| Crystal | Symmetry | Functional | Bulk modulus B<sub>0</sub> [GPa] | expt. |
|---|---|---|---|---|
| Sn<sub>5</sub>BF<sub>13</sub> | P2<sub>1</sub>/c, no. 14 | r2SCAN+rVV10 | 20 | - |
| rhombohedral AlPd | - | r2SCAN | 166 | - |
| ZrCrMn | Pm | r2SCAN | 89 | - |
| ordered Ta<sub>0.5</sub>Nb<sub>0.5</sub>Tc | Fm-3m, no. 225 | r2SCAN | 262 | - |
| Ga<sub>3</sub>Ti<sub>2</sub>Zr<sub>3</sub> | P6<sub>3</sub>/mcm, no. 193 | r2SCAN+rVV10 | 120 | - |
| Sn<sub>3</sub>Mg<sub>2</sub>O<sub>8</sub> | P6<sub>3</sub>mc, no. 186 | r2SCAN | 132 | - |
| Tl<sub>2</sub>Sm<sub>5</sub> | C2/c, no. 15 | r2SCAN | 47 | - |
| aragonite-type barium carbonate | - | r2SCAN | 54 | bulk modulus 50 GPa (witherite, diamond-anvil direct volume measurement) |
| Hg4BeSe5 | I-4 | r2SCAN+rVV10 | 58 | - |
| cubic rubidium hexabromostannate | - | r2SCAN+rVV10 | 17 | bulk modulus 13.3 GPa (Brillouin scattering / ultrasonics) |
| Li2Pd2Al | R-3m | r2SCAN+rVV10 | 90 | - |
| TaY<sub>4</sub>N<sub>5</sub> | I4, no. 79 | r2SCAN+rVV10 | 171 | - |
| Co<sub>7</sub>Zr<sub>4</sub>Ge<sub>6</sub> | Im-3m, no. 229 | r2SCAN | 164 | - |
| Tl4P2O7 | P-3m1 | r2SCAN+rVV10 | 49 | - |
| CsPrC<sub>2</sub>O<sub>6</sub> | C2/c, no. 15 | r2SCAN+rVV10 | 58 | - |
| NiTc<sub>3</sub> | Pm-3m, no. 221 | r2SCAN | 305 | - |
| FeWP | Pnma, no. 62 | PBEsol | 315 | - |
| Ga<sub>2</sub>Cu<sub>3</sub>Pr | Cmmm, no. 65 | r2SCAN | 108 | - |
| CuPbF<sub>6</sub> | P-1, no. 2 | r2SCAN+U+rVV10 | 39 | - |
| FeTaSi<sub>2</sub> | Immm, no. 71 | r2SCAN | 208 | - |
| Mn<sub>4</sub>RbSe<sub>8</sub> | R-3m, no. 166 | r2SCAN+U | 17 | - |
| V<sub>10</sub>BaO<sub>15</sub> | Cmce, no. 64 | r2SCAN+U | 175 | - |
| scandium monogermanide | Cmcm, no. 63 | r2SCAN | 97 | - |
| Bi<sub>16</sub>Al<sub>31</sub>FeP<sub>16</sub> | C2, no. 5 | r2SCAN+rVV10 | 66 | - |